Calculated properties

| Compound | Space group | Case | experiment | Method | Result |
|---|---|---|---|---|---|
| SrNb6Sn6 intermetallic | P6/mmm, No. 191 | neutral missing Sn atom (site 2 of 3), supercell of 26 atoms | - | OFR2 | average DOS within approximately ±0.4 eV of the Fermi level 0.685 states/eV per atom |
| Hf3ZrSb2As2 | P3m1, No. 156 | neutral missing Hf atom (site 3 of 3), supercell of 32 atoms | - | GGA-PBEsol | average DOS within approximately ±0.4 eV of the Fermi level 0.429 states/eV per atom |
| Cr2RhN | P-6m2 | neutral Rh vacancy, 36-atom cell | - | SOGGA | average DOS within approximately ±0.4 eV of the Fermi level 0.971 states/eV per atom |
| rock salt niobium carbide | - | Fe on the Nb site, substitution level 1/27 | - | r2SCAN meta-GGA | average DOS within approximately ±0.4 eV of the Fermi level 0.345 states/eV per atom; electron spin polarization in an energy window around E_F -5.97 %; total spin moment per cell 3.937 μ_B; largest atomic spin magnetic moment 3.300 μ_B |
| Ti4NiC2 | Cmcm | Fe substituting for Ni, 1 in 6 | - | r2SCAN meta-GGA | average DOS within approximately ±0.4 eV of the Fermi level 0.534 states/eV per atom |
| Mg5Pd4Sn intermetallic | P4/mmm, No. 123 | Ca on the Mg site (site 3 of 3), substitution level 1/20 | - | GGA-PBEsol | average DOS within approximately ±0.4 eV of the Fermi level 0.316 states/eV per atom |
| MgSc2In intermetallic | P4/mmm, No. 123 | - | - | HISS | average DOS within approximately ±0.4 eV of the Fermi level 0.500 states/eV per atom |
| FeCoNiB3 | Cm | - | - | optB86b-vdW | average DOS within approximately ±0.4 eV of the Fermi level 0.501 states/eV per atom; electron spin polarization in an energy window around E_F -7.53 %; largest atomic spin magnetic moment 0.852 μ_B |
| CaMgAg4 intermetallic | F-43m, No. 216 | Li on the Mg site, substitution level 1/4 | - | r2SCAN meta-GGA | average DOS within approximately ±0.4 eV of the Fermi level 0.432 states/eV per atom |
| AuAg15In4 | P4/mmm | Si substituting for In (site 2 of 2), 1 in 8 | - | r2SCAN meta-GGA | average DOS within approximately ±0.4 eV of the Fermi level 0.290 states/eV per atom |
| Hf3VS2Se6 | Cm, No. 8 | - | - | rVV10 | average DOS within approximately ±0.4 eV of the Fermi level 0.376 states/eV per atom; electron spin polarization in an energy window around E_F 67.57 %; largest atomic spin magnetic moment 1.235 μ_B |
| barium scandium zirconium oxide Ba2ScZrO6 | Fm-3m, No. 225 | - | - | r2SCAN+rVV10 | average DOS within approximately ±0.4 eV of the Fermi level 0.717 states/eV per atom |
| A15 V3Al | - | Co on the Al site, substitution level 1/8 | - | r2SCAN meta-GGA | average DOS within approximately ±0.4 eV of the Fermi level 1.189 states/eV per atom; electron spin polarization in an energy window around E_F -9.45 %; total spin moment per cell 9.281 μ_B; largest atomic spin magnetic moment 0.903 μ_B |
| CaY2Cu2Al7 intermetallic | R-3m, No. 166 | Ga on the Al site (6-fold site), substitution level 1/28 | - | r2SCAN meta-GGA | average DOS within approximately ±0.4 eV of the Fermi level 0.368 states/eV per atom |
| PdPtCo2Ge2 | P4mm | neutral Co-on-Pd antisite, 24-atom cell | - | GGA-PBEsol | average DOS within approximately ±0.4 eV of the Fermi level 0.986 states/eV per atom; electron spin polarization in an energy window around E_F -46.61 %; total spin moment per cell 5.531 μ_B; largest atomic spin magnetic moment 1.295 μ_B |
| nickel zinc silicide Ni3ZnSi2 | P6/mmm, No. 191 | - | - | AM05 | average DOS within approximately ±0.4 eV of the Fermi level 0.427 states/eV per atom |
| full-Heusler Co2FeAl | - | W on the Co site, substitution level 1/16 | - | GGA-PBEsol | average DOS within approximately ±0.4 eV of the Fermi level 0.502 states/eV per atom; electron spin polarization in an energy window around E_F -11.77 %; total spin moment per cell 36.53 μ_B; largest atomic spin magnetic moment 2.758 μ_B |
| copper chromite (CuCr2O4) | Fd-3m, No. 227 | - | CuCr2O4 (Fddd): ordered moment = 2.61 μB (for Cr, 2 K, neutron powder diffraction) | DFT-LDA | average DOS within approximately ±0.4 eV of the Fermi level 0.604 states/eV per atom; electron spin polarization in an energy window around E_F 94.24 %; largest atomic spin magnetic moment 2.514 μ_B |
| Hf2Ta2SSe7 | P3m1, No. 156 | neutral interstitial Ta, supercell of 36 atoms | - | HSE06+D3(BJ) | average DOS within approximately ±0.4 eV of the Fermi level 0.404 states/eV per atom |
| TaNbW6 | P4/mmm | - | - | r2SCAN+rVV10 | average DOS within approximately ±0.4 eV of the Fermi level 0.384 states/eV per atom |
| copper gold oxide CuAuO2 | I4_122, No. 98 | Cd on the Au site, substitution level 1/8 | - | DFT-LDA | average DOS within approximately ±0.4 eV of the Fermi level 0.451 states/eV per atom |
| RuWO5 | Pmma | - | - | r2SCAN+rVV10 | average DOS within approximately ±0.4 eV of the Fermi level 0.244 states/eV per atom |
| NbIr intermetallic | P4/mmm, No. 123 | Ta on the Nb site, substitution level 1/16 | - | r2SCAN+SOC | average DOS within approximately ±0.4 eV of the Fermi level 0.808 states/eV per atom |
| α-molybdenum diboride | - | Ta on the Mo site, substitution level 1/8 | - | GGA-PBEsol | average DOS within approximately ±0.4 eV of the Fermi level 0.470 states/eV per atom |